At the MS0 level, Zr$_2$SrBaO$_6$ (R3m) (under an applied pressure of 20 GPa) (remark: doubtful: the cell's symmetry or starting geometry may have kept it from a lower structure) shows a calculated minimum direct energy gap of 4.046 eV.
According to M06-SX, Mo$_3$WSe$_8$ (P-6m2) has a calculated minimum direct energy gap of 1.987 eV.
At the GW (G₀W₀@r2SCAN) level, Na4CuI5 (R-3m) shows a calculated minimum direct energy gap of 3.485 eV.
At the GW (G₀W₀@r2SCAN) level, SrBi2O6 (P-31m) (+2% uniaxial strain along [11-20]) shows a calculated minimum direct energy gap of 2.982 eV and a median optical transition energy of 8.861 eV.
According to DD-RSH-CAM, Ca3Al3Sn2NbO14 (P321) has a calculated minimum direct energy gap of 6.416 eV.
At the M08-SO level, Zr$_3$TiS$_4$Se$_4$ (P3m1) shows a calculated minimum direct energy gap of 3.255 eV.
According to HSE06, FeZnRbCsH$_6$ (P3m1) has a calculated minimum direct energy gap of 3.806 eV, a Voigt–Reuss–Hill shear modulus of 15.93 GPa, an E$_{VRH}$ of 39.95 GPa, a C$_{11}$ of 40.41 GPa, a C$_{12}$ of 16.88 GPa and a C$_{13}$ of 0.61 GPa.
At the HSE06 level, Cd$_2$Mg$_2$CsAs$_3$ (P4mm) shows a calculated minimum direct energy gap of 1.669 eV, a Voigt–Reuss–Hill shear modulus of 16.86 GPa, an E$_{VRH}$ of 42.13 GPa, an E − E(P-4m2) of 6.41 meV per atom, a Poisson's ratio (Voigt–Reuss–Hill average) of 0.250 and a polycrystalline longitudinal sound velocity of 3.268 km s⁻¹.
At the rSCAN level, HfSnPt2S8 (P2/m) shows a calculated minimum direct energy gap of 1.384 eV.
According to LDA, Mg$_5$CdSe$_6$ (P3m1) has a calculated minimum direct energy gap of 1.651 eV.
According to evGW0@r2SCAN, C$_7$H$_7$NO$_3$S (P-1) has a calculated minimum direct energy gap of 5.054 eV.
At the GW (G₀W₀@r2SCAN) level, ZnAgPS$_2$O$_2$ (C2) shows a calculated minimum direct energy gap of 4.546 eV.
At the r2SCAN50 level, C2H8MgN2O4S2 (P21/c) (at 8 GPa) shows a calculated minimum direct energy gap of 7.809 eV.
According to HSE06, Al$_2$ZnO$_4$ (Cmcm) has a calculated minimum direct energy gap of 5.651 eV.
According to r²SCAN, RbCd4P2Sb (R-3m) (on the lattice of RbCd4P2As) has a calculated minimum direct energy gap of 0.267 eV.
According to DSH, Cs$_2$GeCl$_5$Br (I4mm) (under uniaxial strain of +3% in the [001] direction) has a calculated minimum direct energy gap of 5.260 eV.
According to evGW@r2SCAN, Cd4SSe2Te (Amm2) (at 8 GPa) has a calculated minimum direct energy gap of 1.445 eV.
At the GFN1-xTB (tight binding) level, Si3GeC6 (Cm) (-2.4% uniaxial strain along [100]) shows a calculated minimum direct energy gap of 1.813 eV.
According to AM05, Zn$_4$Mg$_2$S$_5$Te (P3) has a calculated minimum direct energy gap of 2.477 eV.
At the HSE06 level, In$_2$Zn$_5$Se$_8$ (I-4m2) shows a calculated minimum direct energy gap of 1.905 eV.
According to r2SCAN50, BiBa$_2$Sb$_3$O$_8$ (Cm) has a calculated minimum direct energy gap of 6.749 eV.
According to HSEsol, Mg3Cd2ZnSe6 (P-4m2) has a calculated minimum direct energy gap of 2.415 eV and a hole eff. mass (directional harmonic avg.) of 0.423 m0.
At the HSE06 level, KLiNb2S6 (R3) (+1% biaxial strain in the (10-10) plane) shows a calculated minimum direct energy gap of 2.111 eV.
According to HSE06, BiAcK$_2$Te$_4$ (P2/m) has a calculated minimum direct energy gap of 2.151 eV.
According to HSEsol, La$_2$AsN (P4/mmm) (+2.4% strain along the [110] axis, no transverse cell relaxation) (remark: doubtful: the gap is so narrow that the bands may be crossed or inverted) has a calculated minimum direct energy gap of 0.120 eV.
At the GGA-PBEsol level, BaKP (F-43m) (biaxial ε$_∥$ = +2.4%, (110) plane) shows a calculated minimum direct energy gap of 1.196 eV.
At the HSE06+D3(BJ) level, Sn$_2$HfS$_6$ (P-31m) shows a calculated minimum direct energy gap of 1.758 eV.
According to HSE06, H4ZnO2F2 (C2/m) has a calculated minimum direct energy gap of 6.727 eV.
Experimentally, N2 (Pa-3) has an optical gap of 8.5 eV (film, 6 K, VUV absorption). According to HSE06+D3(BJ), N (P-1) (+1.5% uniaxial strain along [010], other dimensions held) has a calculated minimum direct energy gap of 9.229 eV and a hole eff. mass (directional harmonic avg.) of 4.901 m0.
According to HSE06, AuLa$_2$LiO$_2$Te$_2$ (P-4m2) (same cell size and shape as LiLa$_2$AuO$_2$Se$_2$) has a calculated minimum direct energy gap of 2.225 eV and a hole eff. mass (directional harmonic avg.) of 0.372 m0.
At the HSE06+D3 level, Mo$_2$HfO$_8$ (P-3m1) shows a calculated minimum direct energy gap of 4.937 eV and a hole eff. mass (directional harmonic avg.) of 4.160 m0.
According to TPSSh, Bi$_2$PbCa$_4$O$_2$ (Pmm2) has a calculated minimum direct energy gap of 1.448 eV.